Calculated properties

YScAlN$_3$ (space group P3m1) by PET-OMat-S+D3(BJ) (machine-learned potential) => elastic constant C44 124.0 GPa, Poisson's ratio (Hill average) 0.249, longitudinal speed of sound in a polycrystal 8.478 km/s, transverse speed of sound in a polycrystal 4.898 km/s, elastic Debye temperature 722.8 K
Ni$_3$Y$_2$S$_2$ (space group R$\bar{3}$m) by MACE-MPA-0 (machine-learned potential) => elastic constant C44 33.81 GPa, Poisson's ratio (Hill average) 0.341, longitudinal speed of sound in a polycrystal 4.434 km/s, transverse speed of sound in a polycrystal 2.180 km/s, elastic Debye temperature 280.7 K
B2 CsBr, under an applied pressure of 2 GPa by DFT (PBEsol) => elastic constant C44 15.58 GPa, Poisson's ratio (Hill average) 0.270, longitudinal speed of sound in a polycrystal 2.965 km/s, transverse speed of sound in a polycrystal 1.666 km/s, elastic Debye temperature 169.1 K [experiment: CsBr (CsCl structure, Pm-3m) at ambient pressure: transverse speed of sound 1.393 km/s (polycrystal, derived from elastic constants and density, VRH average); CsBr (CsCl type, Pm-3m) at ambient pressure: C44 7.5 GPa (single crystal, 298 K), longitudinal speed of sound 2.478 km/s (single crystal, 298 K, Hill average of single-crystal constants, ultrasonic pulse); CsBr (Pm-3m) at ambient pressure: Poisson's ratio 0.262 (polycrystal, 260 K, Hill average computed from single-crystal elastic constants), Debye temperature 136 K (from elastic constants)]
Ti3Ta3Al2 (space group R32) by PET-OMat-S (machine-learned potential) => elastic constant C44 60.33 GPa, Poisson's ratio (Hill average) 0.354, longitudinal speed of sound in a polycrystal 4.702 km/s, transverse speed of sound in a polycrystal 2.234 km/s, elastic Debye temperature 290.2 K
TiNb$_2$Ru$_3$ (space group P4/mmm) by PET-OMAD-S (machine-learned potential) => elastic constant C44 72.24 GPa, Poisson's ratio (Hill average) 0.366, longitudinal speed of sound in a polycrystal 5.686 km/s, transverse speed of sound in a polycrystal 2.612 km/s, elastic Debye temperature 355.4 K
AgMo (space group P4/nmm) by PET-OMAD-S (machine-learned potential) => elastic constant C44 47.17 GPa, Poisson's ratio (Hill average) 0.368, longitudinal speed of sound in a polycrystal 4.654 km/s, transverse speed of sound in a polycrystal 2.123 km/s, elastic Debye temperature 281.7 K
Sc$_2$AlC$_2$ (space group I4/mmm) by PET-OMAD-S (machine-learned potential) => elastic constant C44 85.09 GPa, Poisson's ratio (Hill average) 0.193, longitudinal speed of sound in a polycrystal 8.623 km/s, transverse speed of sound in a polycrystal 5.321 km/s, elastic Debye temperature 733.5 K
Ti2MoAl5 (space group P4/mmm) by DFT (PBEsol) => elastic constant C44 96.33 GPa, Poisson's ratio (Hill average) 0.278
hcp Mg (space group P63/mmc) by PET-OMAD-S (machine-learned potential) => elastic constant C44 18.28 GPa, Poisson's ratio (Hill average) 0.266, longitudinal speed of sound in a polycrystal 5.853 km/s, transverse speed of sound in a polycrystal 3.303 km/s, elastic Debye temperature 388.0 K [experiment: C44 16.4 GPa (hcp, single crystal), Poisson's ratio 0.291 (A3, 298 K), longitudinal speed of sound 5.77 km/s (ultrasonic), transverse speed of sound 3.1 km/s (293 K), Debye temperature 400 K (compiled low-temperature limit)]
TiB$_2$ (space group P6/mmm), same cell size and shape as MgB$_2$ by PET-OMAD-S (machine-learned potential) => elastic constant C44 150.0 GPa, Poisson's ratio (Hill average) 0.094, longitudinal speed of sound in a polycrystal 10.01 km/s, transverse speed of sound in a polycrystal 6.699 km/s, elastic Debye temperature 1030 K [experiment: unstrained TiB2 (AlB2 type, P6/mmm): Poisson's ratio 0.11; unstrained TiB2 (P6/mmm): C44 260 GPa (single crystal, dynamic resonance), longitudinal speed of sound 11.3 km/s (ceramic, average over several tests, plate impact tests), transverse speed of sound 7.431 km/s (ceramic), Debye temperature 1217 K (from elastic constants, resonant ultrasound spectroscopy)]
Sn3Si5 (space group P-4m2) by DFT-LDA => elastic constant C44 53.36 GPa, Poisson's ratio (Hill average) 0.250, Vickers hardness (empirical estimate) 6.479 GPa, longitudinal speed of sound in a polycrystal 5.526 km/s, transverse speed of sound in a polycrystal 3.191 km/s, elastic Debye temperature 363.3 K
ordered Sn$_{0.25}$Si$_{0.75}$ (space group R3m) by DFT (PBEsol) => elastic constant C44 40.91 GPa, Poisson's ratio (Hill average) 0.248, Vickers hardness (empirical estimate) 6.741 GPa, longitudinal speed of sound in a polycrystal 6.075 km/s, transverse speed of sound in a polycrystal 3.515 km/s, elastic Debye temperature 406.6 K